First-principles data

Crystal & Space group & Method & Enthalpy of formation [eV atom⁻¹] & measured \\
\hline
chalcopyrite zinc silicon arsenide & - & HSEsol & -0.28 & formation enthalpy -0.241 eV/atom \\
Ag5SbS4 & Cmc21 & optB86b-vdW & -0.11 & - \\
BeAl6O10 (beryllium hexaaluminate) & P21/c & SCAN & -3.33 & BeAl6O10 (phase not stated): formation enthalpy -1342.6 kcal/mol, or -3.4248 eV/atom (298 K) \\
ZrB12 (zirconium dodecaboride) & Fm-3m & vdW-DF3-opt2 & -0.24 & - \\
rock-salt NaCl & Fm-3m & revPBE & -1.79 & formation enthalpy -411 kJ/mol (298 K, bomb calorimetry) \\
CaBi2 intermetallic & Cmcm & OFR2 & -0.57 & - \\
perovskite KCoF3 & Pm-3m & optB86b-vdW & -2.32 & - \\
C15 yttrium dialuminide & - & vdW-DF2 & -0.53 & formation enthalpy -160.4 kJ/mol (Calvet calorimetry) \\